DFT results

Calculations on 4H-GaSe with r2SCAN+rVV10 yield an average on-site harmonic force constant for gallium of 154 N/m and an average on-site harmonic force constant for selenium of 132 N/m.

With r²SCAN, we obtain for Al₁₂Mn (space group Im3̄, No. 204) (600 K) a median phonon MFP for thermal transport of 5.5 nm, a median group velocity of heat-carrying phonons of 3.5 km/s and a thermal-conductivity-weighted median phonon lifetime of 1.5 ps.

Calculations on the Sn 3d core level of AgSnO(AsO4) (space group C2/c) (reference: white tin, in space group 141) with r²SCAN yield a core-electron binding energy (CEBE) measured from the VB top of 485.86 eV, a ΔBE of 0.96 eV, a core-level shift excluding final-state screening of -0.87 eV and a screening correction to the initial-state core-level shift of 1.84 eV.

With r2SCAN + spin-orbit coupling, we obtain for holes in AgAlS₄Zn₂ (space group I4̄2m, No. 121) a thermoelectric power (TEP) at 300 K with doping of 1e+18 per cubic centimetre of 669 μV/K, a thermoelectric power (TEP) at 300 K with doping of 1e+19 per cubic centimetre of 473 μV/K, a thermoelectric power (TEP) at 300 K with doping of 1e+20 per cubic centimetre of 292 μV/K and a thermoelectric power (TEP) at 300 K with doping of 1e+21 per cubic centimetre of 146 μV/K.

With r²SCAN, we obtain for Ca₃H₂Pb (space group Cmcm, No. 63) a F_vib including zero-point energy at 50 K of 76 meV/atom, a F_vib including zero-point energy at 100 K of 72 meV/atom, a F_vib including zero-point energy at 200 K of 56 meV/atom, a F_vib including zero-point energy at 298 K of 31 meV/atom, a F_vib including zero-point energy at 600 K of -77 meV/atom and a F_vib including zero-point energy at 1000 K of -273 meV/atom.

With r2SCAN+U and HSE06, we obtain for Ca4Mn3O3(BO3)3(CO3) (space group P63) a C11 of 198 GPa, a C12 of 78.4 GPa, a C13 of 68.5 GPa, a C33 of 197 GPa and a C44 of 66.8 GPa.

With r2SCAN + spin-orbit coupling, we obtain for free carriers (electrons) in GeO₆Pt₂ (space group C2/m, No. 12) a thermoelectric power (TEP) at 600 K with doping of 1e+18 per cubic centimetre of -610 μV/K, a thermoelectric power (TEP) at 600 K with doping of 1e+19 per cubic centimetre of -413 μV/K, a thermoelectric power (TEP) at 600 K with doping of 1e+20 per cubic centimetre of -227 μV/K and a thermoelectric power (TEP) at 600 K with doping of 1e+21 per cubic centimetre of -108 μV/K.

With r²SCAN, we obtain for half-Heusler CoGeV a Kurtz–Perry effective second-harmonic generation coefficient dKP of 120 pm/V, a d_max for E(2ω) ∥ E(ω) of 164 pm/V, a refractive index of 4.994 and a Miller δ of 0.009 pm/V.

With r²SCAN, we obtain for Cu₂MoO₅ (space group C2/m, No. 12) (300 K) a third- to second-order force ratio F3/F2 in percent at classical thermal displacements of 16, a four-phonon share of heat-carrying phonon scattering in per cent of 29 and a coherence contribution to lattice thermal conductivity in percent of 24.

With r²SCAN, we obtain for AgAuIn₂O₄ (space group P6̄m2, No. 187) a 1D u_rms(Ag) at 298 K of 0.123 Å, a 1D u_rms(Au) at 298 K of 0.095 Å, a 1D u_rms(In) at 298 K of 0.079 Å and a 1D u_rms(O) at 298 K of 0.085 Å.

Experiment gives Zn2TiO4 (alloy, Fd-3m) a highest zone-centre phonon of 721 cm⁻¹ (295 K, polarized Raman). Calculations on Zn2TiO4 (space group P4322) with r²SCAN (remark: without LO-TO splitting) yield a maximum zone-center phonon frequency (no LO-TO splitting) of 711 cm-1.

Calculations on Rb2LuScS4 (space group P-3m1) with r2SCAN+rVV10 (remark: without LO-TO splitting) yield a maximum zone-center phonon frequency (no LO-TO splitting) of 349 cm-1.

Calculations on HLiMnO₅S (space group P2₁/c, No. 14) (300 K) with r2SCAN+U yield an ω at 50% κph accumulation of 55 cm-1 and an ω at 90% κph accumulation of 132 cm-1.

Calculations on AlBiO₃ (space group Pmc2₁, No. 26) with r²SCAN yield a maximum polar LO phonon wavenumber of 790 cm-1.

With r²SCAN, we obtain for BeGaAlSe4 (space group I-4) (at 300 K) a lattice thermal conductivity along the a axis within a single 100 nm grain of 6.0 W m⁻¹ K⁻¹, an intragranular κ_lat along the b axis (grain size 100 nm) of 6.0 W m⁻¹ K⁻¹ and a c-axis κph within one 100 nm crystallite of 5.9 W m⁻¹ K⁻¹.

Calculations on KNa2BN2 (space group I4/mmm) with r²SCAN yield an average on-site harmonic force constant for potassium of 34 N/m, an average on-site harmonic force constant for sodium of 64 N/m, an average on-site harmonic force constant for boron of 570 N/m and an average on-site harmonic force constant for nitrogen of 323 N/m.

Calculations on free carriers (electrons) in ClMoO₄Tb (space group C2/m, No. 12) with r2SCAN + spin-orbit coupling yield a peak τ-scaled power factor σS²/τ at 300 K of 4.9 ×10¹⁰ W/(m K² s), a peak τ-scaled power factor σS²/τ at 600 K of 11 ×10¹⁰ W/(m K² s) and a peak τ-scaled power factor σS²/τ at 900 K of 16 ×10¹⁰ W/(m K² s).

With HSE06 + spin-orbit coupling, we obtain for holes in CdAl4P4Se (space group R3m) a maximum S²σ/τ at 300 K for abs(S) ≥ 100 μV/K of 2.7 ×10¹⁰ W/(m K² s) and a maximum S²σ/τ at 600 K for abs(S) ≥ 100 μV/K of 12 ×10¹⁰ W/(m K² s).

With r²SCAN, we obtain for AlGa₃O₆ (space group R3̄, No. 148) a thermal expansion coefficient along the a axis at 300 K of 6.1 ×10⁻⁶ K⁻¹, an αb (300 K) of 6.1 ×10⁻⁶ K⁻¹ and a coefficient of thermal expansion (CTE) in the c direction at 300 K of 7.7 ×10⁻⁶ K⁻¹.

With r2SCAN + spin-orbit coupling, we obtain for free carriers (electrons) in AgCa₂LaSe₄ (space group P2/m, No. 10) a thermoelectric power (TEP) at 900 K with doping of 1e+18 per cubic centimetre of -616 μV/K, a thermoelectric power (TEP) at 900 K with doping of 1e+19 per cubic centimetre of -421 μV/K, a thermoelectric power (TEP) at 900 K with doping of 1e+20 per cubic centimetre of -226 μV/K and a thermoelectric power (TEP) at 900 K with doping of 1e+21 per cubic centimetre of -57 μV/K.

With r²SCAN, we obtain for AgBO₂ (space group Cc, No. 9) (remark: signs depend on the cell's orientation) a r31 of 0.25 pm/V, a r21 of 0.22 pm/V, a r62 of -0.06 pm/V and a r51 of 0.01 pm/V.

With r²SCAN, we obtain for YBiMg2O6 (space group R3) (at 600 K) a lattice thermal conductivity along the a axis within a single 100 nm grain of 2.8 W m⁻¹ K⁻¹, an intragranular κ_lat along the b axis (grain size 100 nm) of 2.8 W m⁻¹ K⁻¹ and a c-axis κph within one 100 nm crystallite of 2.6 W m⁻¹ K⁻¹.

With r²SCAN, we obtain for Ba₂H₆Mg (space group P3̄m1, No. 164) a F_vib including zero-point energy at 50 K of 111 meV/atom, a F_vib including zero-point energy at 100 K of 109 meV/atom, a F_vib including zero-point energy at 200 K of 100 meV/atom, a F_vib including zero-point energy at 298 K of 87 meV/atom, a F_vib including zero-point energy at 600 K of 19 meV/atom and a F_vib including zero-point energy at 1000 K of -119 meV/atom.

With r²SCAN, we obtain for CaO₃Sn (space group P2₁/c, No. 14) (remark: without LO-TO splitting) a maximum zone-center phonon frequency (no LO-TO splitting) of 685 cm-1.